Computed values

GeO2 in #15, (001) plane strained biaxially by -0.8% by PET-OMat-S (machine-learned potential) => elastic strain energy 0.472 meV per atom, average in-plane stress (tensile positive) -0.582 GPa
In3Sn in #65, (010) plane strained biaxially by +0.75% by GGA-PBE => maximum first-shell bond length around indium 3.634 Å, perpendicular strain ε_⊥ along the (010) normal -0.675 %
PbO, two-dimensional structure by rev-vdW-DF2 => lowest optical phonon frequency at Γ (imaginary shown as negative) 50.60 cm-1
InAgO in #67, P = 9 GPa by GGA-PBEsol => mean density of states in a window of roughly ±0.4 eV centred on E_F 0.139 states/eV per atom
Hf2ZrNbO8 in Amm2, +4.5% shear strain between [001] and [010] by GGA-PBEsol => elastic strain energy 1.894 meV per atom, τ_shear 1.292 GPa
BAl2PAs2 in #44 by GGA-PBEsol => theoretical direct gap E_g,dir 0.608 eV
CuAl2-type Zr2Rh, (001) plane strained biaxially by -0.75% by PET-OMat-S (machine-learned potential) => elastic strain energy 1.139 meV per atom, average in-plane stress (tensile positive) -1.242 GPa
wurtzstannite Cu2ZnSnS4 by HSE06 hybrid DFT => theoretical band gap E_g 1.3 eV
rock-salt HfC in Fm-3m by MACE-MPA-0 (machine-learned potential) => E_form -1.0 eV atom⁻¹; vs lab value: formation enthalpy = -208 kJ/mol (298 K)
LiAlO2 in #194 by GGA-PBEsol => theoretical direct gap E_g,dir 3.799 eV
Ca2Sn2Se3Te3 in #8 by DFT-LDA => E_form -0.8 eV atom⁻¹
vaterite CaCO3 (Ama2 model), (001) plane strained biaxially by -1% by GGA-PBE => theoretical direct gap E_g,dir 4.879 eV
ZnGeBr6, two-dimensional structure by r2SCAN meta-GGA => mean nearest-neighbour (NN) spacing 2.512 Å, thickness excluding van der Waals radii 2.915 Å, lattice constant a 6.483 Å, mean bond length between the Zn site and its 6 nearest neighbours 2.608 Å
YScInN3 in #107, (100) plane strained biaxially by +1% by r2SCAN meta-GGA => theoretical direct gap E_g,dir 1.045 eV
YScIn2N4 in R-3m, -4.5% uniaxial strain along [11-20] by GGA-PBEsol => theoretical direct gap E_g,dir 1.742 eV
As2Se3 in #12, keeping the As2Te3 lattice by PET-OMat-S+D3(BJ) (machine-learned potential) => lowest optical phonon frequency at Γ (imaginary shown as negative) 32.91 cm-1